Simulation summary

As measured, LaBa2NbO6 (C2/m) has a volume of 15.61 Å³/atom (300 K, diffraction).
Q: What does SevenNet-0+D3(BJ) (machine-learned potential) give for LaBa2NbO6 [Amm2]?
A: The volume is 17.8 A^3/atom.

Task: estimate the PET-OMAD-S (machine-learned potential) result for rhombohedral Au2BiIn3 [R3m, No. 160].
Answer: compression modulus 65 GPa

Task: estimate the PET-OMAD-S (machine-learned potential) result for monoclinic In3Sn [C2/m, No. 12] (remark: doubtful; without LO-TO splitting).
Answer: highest-frequency Γ mode without LO–TO splitting 114 cm^-1

Q: What does WC+SOC give for cubic Fe (iron) [Fm-3m, No. 225] (remark: doubtful)?
A: The mean density of states in a window of roughly ±0.2 eV centred on E_F is 1.623 states/eV per atom and the average electron speed at the Fermi level is 3.715 10⁵ m/s.

Q: What does LDA (VWN) give for TiPBr [P-6m2] (-1.5% biaxial strain in the (0001) plane) (remark: doubtful: the gap is so narrow that the bands may be crossed or inverted)?
A: The calculated lowest direct bandgap is 0.270 eV.

Q: What does GGA-PBEsol give for NbTi3O8 [P2/m] (+1% biaxial strain in the (010) plane, other dimensions held)?
A: The strain energy is 2.841 meV atom⁻¹ and the direction-averaged in-plane stress σ_ip (positive for tension) is 4.630 GPa.

Q: What does r²SCAN give for monoclinic CaZrO3 (calcium zirconium oxide) [Cm, No. 8] ((010) in-plane biaxial strain of -2.4%, no out-of-plane cell relaxation)?
A: The electron band mass is 1.20 m₀.

Q: What does PBE+D3(BJ) give for orthorhombic CuInLiS3 [Imm2, No. 44] (remark: doubtful: it includes the strain energy of another functional's geometry)?
A: The formation energy from the elements is -0.46 eV/atom.

Task: estimate the MACE-MPA-0 (machine-learned potential) result for TiSi2O6 [C222].
Answer: volume 15.9 A^3/atom

Task: estimate the GGA-PBEsol result for orthorhombic Cd2CuO3 [Immm, No. 71] (under biaxial strain of -0.5% in the (100) plane).
Answer: mean density of states in a window of roughly ±0.2 eV centred on E_F 0.139 states/eV per atom, strain energy 0.753 meV atom⁻¹ and direction-averaged in-plane stress σ_ip (positive for tension) -1.852 GPa

Q: What does GGA-PBE give for In3AlO6 [R3] (+1.2% biaxial strain in the (0001) plane)?
A: The electron band mass is 0.18 m₀.

Task: estimate the PET-OMAD-S (machine-learned potential) result for monoclinic ordered Sc0.5In0.5N [Cm, No. 8].
Answer: lowest optical phonon frequency at Γ (imaginary shown as negative) 114.0 cm^-1